First-principles data

Compound & Space group & Case & Method & Remark & Result & experimental value \\
\hline
hexagonal MoS$_4$W & P$\bar{6}$m2 & - & r²SCAN & - & volumetric mass density 5.93 g/cm^3; energy above the lowest-energy combination of other phases 0 meV atom⁻¹; cohesive energy per atom 5.16 eV per atom & - \\
monoclinic UO₂(SO₄) & #12 & (001)-oriented surface & r2SCAN+rVV10 & - & surface energy 0.07 J/m^2 & - \\
tetragonal Cl$_4$MgRb$_2$ & I4/mmm & - & HSE & - & calculated energy gap 6.37 eV & - \\
rhombohedral AcFe$_7$MgS$_{32}$Sc$_{15}$ & R3m & - & r²SCAN & - & atomic volume 21.2 Å³ per atom & - \\
rhombohedral Mg$_2$O$_6$PbZr & R3 & - & HSE & - & calculated energy gap 3.29 eV & - \\
monoclinic CuLiO$_2$ & C2/c & - & r2SCAN+U & - & bulk modulus 86 GPa & - \\
orthorhombic BO$_4$V & Pnma & - & r2SCAN+rVV10 & - & magnetic moment per atom 0.00 Bohr magnetons per atom & - \\
(001)-oriented orthorhombic FeO$_4$V surface & Cmcm & - & r²SCAN & - & surface energy 0.67 J/m^2 & - \\
monoclinic AlSbTe$_2$Zn$_2$ & Cc & - & r2SCAN+rVV10 & - & atomic volume 28.5 Å³ per atom & - \\
tetragonal Ge$_2$Si & P4$_2$/ncm & - & r²SCAN & - & atomic volume 22.6 Å³ per atom & - \\
(100)-oriented cubic Al$_2$Zr surface & Fd$\bar{3}$m & - & r²SCAN & - & surface energy 1.84 J/m^2 & - \\
(211)-oriented cubic GeP$_4$Sr$_4$ surface & P$\bar{4}$3n & - & r²SCAN & may be polar & surface energy 0.97 J/m^2 & - \\
monoclinic AlTe & C2/m & Sb$_\text{Te}$ defect & the study of a defect (r2SCAN+rVV10, along one configuration coordinate) & - & width of the acceptor-related luminescence band at room temperature 0.22 eV; Huang-Rhys factor of the defect 5.1 & - \\
V5O12 & P21/c & - & r2SCAN+U & - & bulk modulus 48 GPa & - \\
PbHg6Al8Te20 & C2 & - & r2SCAN+rVV10 & - & atomic volume 33.5 Å³ per atom & - \\
tetragonal CsGaO$_2$ & I$\bar{4}$2d & - & r2SCAN+rVV10 & - & magnetic moment per atom 0.00 Bohr magnetons per atom & - \\
orthorhombic S$_2$Sc & Immm & - & r²SCAN & - & magnetic moment per atom 0.00 Bohr magnetons per atom & - \\
RhIn2 & P4/mmm & - & r²SCAN & - & calculated energy gap 0.00 eV & - \\
rhombohedral Ba$_2$N & R3m & - & r2SCAN+rVV10 & - & volumetric mass density 4.78 g/cm^3; energy above the lowest-energy combination of other phases 113 meV atom⁻¹; cohesive energy per atom 3.61 eV per atom; density of states at the Fermi level 0.31 per eV per atom & - \\
orthorhombic Hg$_2$In$_3$S$_{12}$ScSn$_2$ & Imm2 & - & r2SCAN+rVV10 & - & magnetic moment per atom 0.00 Bohr magnetons per atom & - \\
(11$\bar{2}$0)-oriented trigonal BN surface & P3m1 & - & r2SCAN+rVV10 & - & surface energy 3.07 J/m^2 & - \\
triclinic Mg$_{22}$SnTe$_{24}$ & P1 & - & r2SCAN+rVV10 & - & magnetic moment per atom 0.00 Bohr magnetons per atom & - \\
hexagonal HgKNb$_3$S$_6$Sn & P6$_3$ & - & r2SCAN+rVV10 & - & calculated energy gap 0.00 eV & - \\
monoclinic KNi$_3$O$_6$Sb & C2/m & - & r2SCAN+U & - & rigidity modulus 57 GPa; Young's modulus 147 GPa & - \\
tetragonal CrO$_8$Sr$_2$W & I$\bar{4}$ & - & r²SCAN & - & atomic volume 14.3 Å³ per atom & - \\
ScCoRhGa & F-43m & (210) surface & r²SCAN & - & vacuum work function 3.81 eV & - \\
monoclinic AlAsO$_4$ & P2/c & - & r2SCAN+rVV10 & - & atomic volume 8.8 Å³ per atom & AlAsO4 (P3121): volume = 13.68 Å³/atom (diffraction) \\
triclinic H$_4$KN$_6$NaO$_{18}$ & P1 & - & r2SCAN+rVV10 & - & bulk modulus 18 GPa & - \\
rhombohedral STe$_2$Y$_2$ & R$\bar{3}$m & - & HSE06+D3 & - & atomic volume 28.4 Å³ per atom & - \\
HfTi2Al & I4/mmm & - & r²SCAN & - & rigidity modulus 64 GPa; Young's modulus 162 GPa & - \\
(001)-oriented tetragonal Bi$_2$OSr$_4$ surface & I4mm & - & r2SCAN+rVV10 & - & surface energy 0.49 J/m^2 & - \\
tetragonal S$_2$Ta$_3$Zr & P4/nmm & ISPIN = 1 & vdW-DF3-opt2 & - & calculated energy gap 0.00 eV & - \\